First-principles data

Compound  Symmetry  Case  Functional  Remark  Result  experiment
VTi2ZrN4  R-3m  -  DFT (PBEsol)  -  density of states within about 0.2 eV of the Fermi level 0.464 states/eV per atom; shear modulus (Hill average) 182.3 GPa; Young's modulus (Hill average) 453.9 GPa; elastic constant C11 516.5 GPa; elastic constant C12 161.1 GPa; elastic constant C13 203.1 GPa  -
FeV11  Immm  (001)-oriented surface, 12.4 Å film  DFT (PBEsol)  -  density of states within about 0.2 eV of the Fermi level 1.354 states/eV per atom  -
hexagonal GaTe  P63/mmc  Mn substituting for Ga, 1 in 16  sX-LDA  doubtful: the moment doesn't fit the electron count, so bands are partly filled on this k-mesh  calculated widest gap near the Fermi level 0.258 eV; calculated gap between filled and empty levels 0.000 eV; net spin moment of the cell 4.5 μB; largest spin moment on one atom 4.628 μB  GaTe (P63/mmc): smallest direct gap = 1.45 eV (film, optical transmission)
LiSbO3  R-3c  -  HSE06 hybrid DFT  -  volume 10 Å³/atom  LiSbO3 (Pnna): volume = 10.78 Å³/atom (diffraction)
HfMgO3  R-3  neutral interstitial Hf, 40-atom cell  HSE06 hybrid DFT  doubtful: differences from other cells or methods may come from unequal k-meshes, smearings or other settings  largest spin moment on one atom 0.504 μB  -
PdPt4Ti5  P4/mmm  -  EAM (force field)  without LO-TO splitting  highest zone-center phonon 244 cm-1  -
CuZrSi  Pnma  (001)-oriented surface, 7.2 Å film  r²SCAN+SOC  doubtful: it includes the strain energy of another functional's geometry  surface energy 2.4 J/m2  -
Fe5Ni4  I4/mmm  Mn substituting for Fe (next to 4 Fe and 8 Ni), 1 in 15  r2SCAN meta-GGA  -  lattice constant a 7.581 Å; lattice constant c 3.576 Å; mean distance from the doped site to its 12 nearest neighbours 2.534 Å; change in volume per atom 0.862 %  -
Sn6Ru4Ce  I-42m  (001)-oriented surface, 14.6 Å film  HISS  -  work function 4.9 eV  -
AgBO2  I-42d  (110) surface, 14.8 Å film  DFT-LDA  -  calculated smallest direct gap 1.304 eV  -
YSeF  P63/mmc  (11-20)-oriented surface, 3.9 Å film  rev-vdW-DF2  -  ionization potential 6.7 eV  -
ReTl2Br6  C2/m  Te incorporated on the Br sublattice (site 1 of 2), 1 in 24  r²SCAN+rVV10  not the ground state  calculated widest gap near the Fermi level 0.517 eV; calculated gap between filled and empty levels 0.517 eV  -
PuSrO4  R-3m  P incorporated on the O sublattice (4-fold site), 1 in 16  DFT (PBEsol)  -  net spin moment of the cell 7 μB; largest spin moment on one atom 2.131 μB  -
ordered Zn0.25Cd0.75Te  P-43m  -  Stillinger-Weber (force field)  -  volume 33 Å³/atom  -
CuNi2Co  P4/mmm  neutral Co vacancy, 32-atom cell  r2SCAN meta-GGA  -  density of states within about 0.4 eV of the Fermi level 0.838 states/eV per atom; spin polarisation near the Fermi level -64.66 %; net spin moment of the cell 23.21 μB; largest spin moment on one atom 2.082 μB  -
Pd9Ti2Y  P4/mmm  neutral Y on the Pd site (site 3 of 4), 24-atom cell  rev-vdW-DF2  -  density of states within about 0.4 eV of the Fermi level 0.466 states/eV per atom  -
CaHOAt  C2/m  (010)-oriented surface, 10.4 Å film  LAK  -  electron affinity 2.3 eV  -
Sc10SnSiSe8  P4/m  -  DFT (PBEsol)  -  formation energy -1.5 eV/atom  -
VTi2WO8  Cmmm  (100)-oriented surface, 9.8 Å film  HSE06 hybrid DFT  not the ground state  electron affinity 4.9 eV  -
Ti4Ru5Sn  P4/mmm  (101) surface, 9.0 Å film  vdW-DF-cx  doubtful: it includes the strain energy of another functional's geometry  surface energy 3.1 J/m2  -
PtNiO2  -  (11-20) film, about 7 Å thick (on the ordered crystal's own axes)  DFT (PBEsol)  not the ground state; doubtful  spin polarisation near the Fermi level 23.69 %  -
SrBa2B2O6  R-3m  Si incorporated on the B sublattice, 1 in 8  DFT (PBEsol)  -  net spin moment of the cell 1 μB; largest spin moment on one atom 0.072 μB  -
InMgCa  P31m  neutral In vacancy (next to 3 Ca and 6 Mg), 27-atom cell  r2SCAN meta-GGA  -  density of states within about 0.4 eV of the Fermi level 0.516 states/eV per atom  -
WMnGa2O8  Cmmm  Hg incorporated on the Ga sublattice, 1 in 8  DFT (PBEsol)  -  largest spin moment on one atom 2.436 μB  -
Si6CGe5  P1  neutral C on the Ge site (site 3 of 3), 36-atom cell, from the pure elements  HSE06 hybrid DFT  doubtful: it includes the strain energy of another functional's geometry  formation energy 1.3 eV  -
B2 CoSi  -  Sn incorporated on the Co sublattice, 1 in 16  r²SCAN+rVV10  doubtful: the cells may differ in a second way, such as a distortion that only some of them made, so their differences needn't come from the stated change  density of states within about 0.4 eV of the Fermi level 0.369 states/eV per atom; spin polarisation near the Fermi level 1.60 %; net spin moment of the cell 1.459 μB; largest spin moment on one atom 0.776 μB  -
6H-BaRuO3  P63/mmc  Y substituting for Ba (site 1 of 2), 1 in 6  optPBE-vdW  -  substitution energy -0.9 eV  -
CuIr2Sr2Si3  Amm2  -  r2SCAN meta-GGA  -  density of states within about 0.4 eV of the Fermi level 0.382 states/eV per atom  -
NdY3S6  P21/m  -  HISS  -  calculated band gap 2.1 eV  -
CsRbHOCl  Cm  -  MACE-MPA-0 (machine-learned potential)  doubtful  lowest optical phonon at the zone centre (negative if imaginary) 40.15 cm⁻¹  -
Sc2CoAl3  P63/mmc  (10-10) surface, 13.6 Å film  DFT (PBEsol)  -  work function 3.6 eV  -
YLuS3  Cmcm  (110) surface, 3.6 Å film  HSE06 hybrid DFT  -  mean distance to the nearest neighbour 2.560 Å; distance between the film's outermost nuclei 2.487 Å; shortest distance between two atoms 2.545 Å  -